Simulation summary

With r²SCAN, we obtain for rocksalt zirconium(III) nitride a density of 7.247 g/cm³, a mean distance to the nearest neighbour of 2.293 Å, a lattice constant a of 4.586 Å and a mean distance from the Zr site to its 6 nearest neighbours of 2.293 Å. In experiments on it, the density is 7.3 g/cm³ (cubic, 293 K) and a = 4.578 Å. Calculations on cobalt gallium arsenide (Co5GaAs) (space group P4/mmm) with r²SCAN yield a density of 8.579 g/cm³, a mean distance to the nearest neighbour of 2.388 Å, a lattice constant a of 3.891 Å and a mean distance from the Co site to its first shell of neighbours of 2.540 Å. Calculations on C10H7Sb3 (space group P-1) with HSE06+D3 yield a density of 2.531 g/cm³, a mean distance to the nearest neighbour of 1.348 Å, a lattice constant a of 7.887 Å, a lattice constant b of 8.308 Å, a lattice constant c of 10.86 Å and a mean distance from the Sb site to its first shell of neighbours of 1.886 Å. With r2SCAN+D3(BJ), we obtain for rocksalt mercury(II) sulfide (space group Fm-3m) a density of 9.294 g/cm³, a mean distance to the nearest neighbour of 2.749 Å, a lattice constant a of 5.499 Å and a shortest distance from Hg to another atom of 2.749 Å. In the lab, HgS (trigonal, red, P3121) shows a density of 8.1 g/cm³ (293 K). Calculations on Mg6SSeTe4 (space group P3m1) with r²SCAN yield a density of 3.493 g/cm³, a mean distance to the nearest neighbour of 2.656 Å, a lattice constant a of 4.424 Å, a lattice constant c of 21.52 Å and a mean distance from the Mg site to its 4 nearest neighbours of 2.708 Å. Calculations on lutetium chromium boride (LuCrB4) (space group Cmmm) with r²SCAN yield a density of 8.006 g/cm³, a mean distance to the nearest neighbour of 1.954 Å, a lattice constant a of 7.172 Å, a lattice constant b of 9.241 Å, a lattice constant c of 3.382 Å and a mean distance from the Lu site to its 14 nearest neighbours of 2.645 Å. Calculations on tantalum ruthenium germanide (Ta2RuGe2) (space group P4/mbm) with r²SCAN yield a density of 12.70 g/cm³, a mean distance to the nearest neighbour of 2.521 Å, a lattice constant a of 6.202 Å, a lattice constant c of 4.134 Å and a mean distance from the Ta site to its 15 nearest neighbours of 3.001 Å. With HSE, we obtain for indium orthotantalate (InTaO4) (space group P2_12_12) a density of 8.193 g/cm³ and a mean distance to the nearest neighbour of 2.000 Å. Calculations on magnesium cobalt zinc silicide (MgCo2Zn3Si2) (space group P3m1) with r²SCAN yield a density of 6.074 g/cm³, a mean distance to the nearest neighbour of 2.417 Å, a lattice constant a of 3.899 Å, a lattice constant c of 8.192 Å and a mean distance from the Co site to its 11 nearest neighbours of 2.551 Å. With r²SCAN, we obtain for Ba1 La1 Mn1 O6 Ru1 (space group I-4) a density of 6.927 g/cm³, a mean distance to the nearest neighbour of 2.078 Å, a lattice constant a of 5.529 Å, a lattice constant c of 8.286 Å and a mean distance from the Mn site to its 6 nearest neighbours of 2.029 Å. Calculations on tantalum vanadium nitride (Ta5V3N6) (space group C2/m) with r²SCAN (remark: doubtful: two programs disagree under PBEsol) yield a density of 12.43 g/cm³. Calculations on YScZn6 intermetallic (space group P4/mmm) with r²SCAN yield a density of 6.177 g/cm³, a mean distance to the nearest neighbour of 2.868 Å, a lattice constant a of 4.173 Å, a lattice constant c of 8.123 Å and a mean distance from the Zn site to its 12 nearest neighbours of 2.925 Å. Calculations on palladium silver selenide (PdAg2Se) (space group Cmcm) with r²SCAN yield a density of 8.979 g/cm³, a mean distance to the nearest neighbour of 2.551 Å, a lattice constant a of 8.158 Å, a lattice constant b of 6.230 Å, a lattice constant c of 5.838 Å and a mean distance from the Se site to its 6 nearest neighbours of 2.634 Å. Calculations on elemental sulfur (S) (space group Pm-3m) with GGA-PBEsol yield a density of 3.246 g/cm³, a mean distance to the nearest neighbour of 2.541 Å, a lattice constant a of 2.541 Å and a mean distance from the S site to its 6 nearest neighbours of 2.541 Å. In the lab, S (octahedral (orthorhombic), Fddd) shows a density of 2.07 g/cm³ (273 K). Calculations on Mn3Fe2Pt intermetallic (space group P3m1) with r²SCAN (remark: not the ground state) yield a density of 9.134 g/cm³, a mean distance to the nearest neighbour of 2.668 Å, a lattice constant a of 2.743 Å, a lattice constant c of 13.16 Å and a mean distance from the Pt site to its 12 nearest neighbours of 2.722 Å. With r²SCAN, we obtain for As1 Ca4 Cs4 P1 Sb2 (space group C2) a density of 3.579 g/cm³ and a mean distance to the nearest neighbour of 3.283 Å.